First-principles data

Q: What does DFT-PBEsol give for ordered Hg0.8Cd0.2Se0.4Te0.6 (R3m)?
A: The V/N is 32.2 Å³ per atom.

Q: What does PET-MAD-S 1.6 (machine-learned potential) give for LiScTaCoCu2Al3 (Pm) ((001) plane strained biaxially by +0.8%)?
A: The V/N is 15.2 Å³ per atom.

Task: estimate the MACE-MPA-0 (machine-learned potential) result for FePt3Ni12 (P4/mmm) (under an applied pressure of 6 GPa).
Answer: V/N 11.7 Å³ per atom

Q: What does SevenNet-0 (machine-learned potential) give for Hf3Ru4Zn (R-3m) ((0001) plane strained biaxially by +2%)?
A: The V/N is 16.6 Å³ per atom.

Q: What does MACE-MPA-0+D3(BJ) (machine-learned potential) give for CaSc2O4 (Fd-3m)?
A: The V/N is 13.4 Å³ per atom.
Experiment gives CaSc2O4 (Pnma) a volume of 11.80 Å³/atom (diffraction).

Q: What does MACE-MPA-0 (machine-learned potential) give for Ru2FeAl (Fm-3m) (remark: not the ground state)?
A: The V/N is 13.4 Å³ per atom.

Q: What does PET-OMAD-S+D3(BJ) (machine-learned potential) give for NaCd2InSe4 (I-42m)?
A: The V/N is 28.1 Å³ per atom.

Q: What does DFT-PBEsol give for Mn3Pd4 (C2/m) (remark: not the ground state)?
A: The V/N is 14.5 Å³ per atom.

Task: estimate the HSE03 result for Co2PdAl4 (Imm2).
Answer: V/N 13.2 Å³ per atom

Q: What does DFT-PBEsol give for CdNb2O6 (C2/m) ((001) plane strained biaxially by -2.4%)?
A: The V/N is 12.8 Å³ per atom.

Task: estimate the DFT (r2SCAN) result for Ba2LuBiO6 (Fm-3m).
Answer: V/N 15.6 Å³ per atom

Task: estimate the DFT (LDA) result for Mn2CdGa (P4/mmm).
Answer: V/N 13.8 Å³ per atom

Q: What does PET-OMat-S (machine-learned potential) give for CoPtCuAl3 (Pmm2)?
A: The V/N is 16.3 Å³ per atom.

Task: estimate the PET-OMat-S (machine-learned potential) result for HfFe4Co (F-43m).
Answer: V/N 12.8 Å³ per atom

Task: estimate the DFT-PBEsol result for RhPd8 (I4/mmm) ((001) plane strained biaxially by +2.25%).
Answer: V/N 14.6 Å³ per atom

Task: estimate the MACE-MPA-0 (machine-learned potential) result for FeCo4Pt (F-43m).
Answer: V/N 12.2 Å³ per atom

Q: What does DFT-PBEsol give for CoPd (R-3m) (under an applied pressure of 12 GPa)?
A: The V/N is 12.1 Å³ per atom.

Q: What does PET-OMat-S (machine-learned potential) give for In2Tl2Al3Sb7 (R3m)?
A: The V/N is 34.3 Å³ per atom.

Q: What does DFT-PBEsol give for Hf2Co6C (Fm-3m)?
A: The V/N is 11.2 Å³ per atom.

Task: estimate the DFT (r2SCAN) result for La2Pt2CuAuZn4 (P-4m2) (uniaxial strain ∥ [110]: +2.25%).
Answer: V/N 19.5 Å³ per atom

Task: estimate the HSE06+D3(BJ) result for TiAs4 (Cmmm).
Answer: V/N 18.4 Å³ per atom

Task: estimate the DFT (r2SCAN) result for LaMnRuP2 (I-4m2).
Answer: V/N 16.9 Å³ per atom

Task: estimate the SevenNet-0 (machine-learned potential) result for Ni5InSn2 (R3m) (under an applied pressure of 2 GPa).
Answer: V/N 15.2 Å³ per atom

Task: estimate the DFT-PBEsol result for Pb5Ge2Sn3 (Imm2) (-1% biaxial strain in the (010) plane).
Answer: V/N 35.0 Å³ per atom